DFT results

crystal & symmetry & case & functional & remark & result & measured \\
\hline
trigonal ordered ScTe0.5Se0.5 & #156 & -1.6% biaxial strain in the (0001) plane & PBE+D3(BJ) & - & lattice parameter a 3.783 angstrom; cell length c 22.66 angstrom; crystallographic density Dx 5.259 g/cm3; ⟨dNN⟩ 2.759 angstrom; shortest Se nearest-neighbour distance 2.597 angstrom; maximum distance from Se to its first-shell neighbors 2.794 angstrom & - \\
orthorhombic Os2B3C & #31 & - & PBE & - & lattice parameter a 2.846 angstrom; b lattice parameter 8.336 angstrom; cell length c 4.618 angstrom; crystallographic density Dx 12.88 g/cm3; ⟨dNN⟩ 1.876 angstrom; shortest B nearest-neighbour distance 1.677 angstrom & - \\
Be2Ir4GaAl & R-3m & -1.6% biaxial strain in the (0001) plane & r2SCAN & - & lattice parameter a 4.052 angstrom; cell length c 20.50 angstrom; crystallographic density Dx 15.10 g/cm3; ⟨dNN⟩ 2.484 angstrom; shortest Al nearest-neighbour distance 2.492 angstrom; maximum distance from Al to its first-shell neighbors 2.537 angstrom & - \\
rhombohedral HfZr2NbO8 & #166 & - & PBEsol & - & lattice parameter a 3.555 angstrom; cell length c 34.80 angstrom; crystallographic density Dx 7.609 g/cm3; ⟨dNN⟩ 2.162 angstrom; shortest Hf nearest-neighbour distance 2.174 angstrom; maximum distance from Hf to its first-shell neighbors 2.175 angstrom & - \\
YSc2In2N5 & Imm2 & +0.5% uniaxial strain along [100] & PBE & - & lattice parameter a 3.325 angstrom; b lattice parameter 4.703 angstrom; cell length c 16.44 angstrom; crystallographic density Dx 6.180 g/cm3; ⟨dNN⟩ 2.305 angstrom; shortest In nearest-neighbour distance 2.321 angstrom & - \\
Mn6GaSn & P-6m2 & - & PBE & not the ground state & lattice parameter a 5.339 angstrom; cell length c 4.220 angstrom; crystallographic density Dx 8.258 g/cm3; ⟨dNN⟩ 2.519 angstrom & - \\
cubic BaSrMnWO6 & #216 & at 4 GPa & PBEsol & doubtful & lattice parameter a 7.868 angstrom; crystallographic density Dx 7.634 g/cm3; shortest O nearest-neighbour distance 1.940 angstrom; maximum distance from O to its first-shell neighbors 1.993 angstrom; relative volume variation -7.427 % & - \\
rhombohedral Sn3ZnO4 & #160 & at 0.5 GPa & rev-vdW-DF2 & - & lattice parameter a 3.731 angstrom; cell length c 33.52 angstrom; crystallographic density Dx 5.988 g/cm3; ⟨dNN⟩ 2.151 angstrom; shortest Zn nearest-neighbour distance 2.012 angstrom; maximum distance from Zn to its first-shell neighbors 2.173 angstrom & - \\
tetragonal BaMn2As2 (barium manganese arsenide) & #139 & +2% biaxial strain in the (110) plane & PBEsol & - & lattice parameter a 4.021 angstrom; cell length c 13.28 angstrom; crystallographic density Dx 6.144 g/cm3; ⟨dNN⟩ 2.645 angstrom; shortest As nearest-neighbour distance 2.461 angstrom; maximum distance from As to its first-shell neighbors 2.461 angstrom & unstrained BaMn2As2 (tetragonal ThCr2Si2-type, I4/mmm): a = 4.169, c = 13.473 Å (single crystal, 293 K, single-crystal x-ray diffraction) \\
monoclinic ordered Ga0.125Al0.875As & #12 & - & PBEsol & - & lattice parameter a 11.90 angstrom; b lattice parameter 7.508 angstrom; cell length c 6.513 angstrom; crystallographic density Dx 4.896 g/cm3; ⟨dNN⟩ 2.620 angstrom; conventional-cell β 90.09 deg & - \\
trigonal ordered SnS1.5Se0.5 & #156 & -2% biaxial strain in the (0001) plane & PBE+D3(BJ) & - & lattice parameter a 3.635 angstrom; cell length c 23.88 angstrom; crystallographic density Dx 5.016 g/cm3; ⟨dNN⟩ 2.599 angstrom; shortest S nearest-neighbour distance 2.573 angstrom; maximum distance from S to its first-shell neighbors 2.576 angstrom & - \\
rhombohedral InGaZnO4 (indium gallium zinc oxide) & #160 & +1.2% biaxial strain in the (0001) plane & PBEsol & - & lattice parameter a 3.357 angstrom; cell length c 25.50 angstrom; crystallographic density Dx 6.283 g/cm3; ⟨dNN⟩ 1.990 angstrom; shortest Zn nearest-neighbour distance 1.974 angstrom; maximum distance from Zn to its first-shell neighbors 2.008 angstrom & InGaZnO4 (R-3m): density = 6.1 g/cm³ (single crystal, epitaxial film, X-ray reflectivity) \\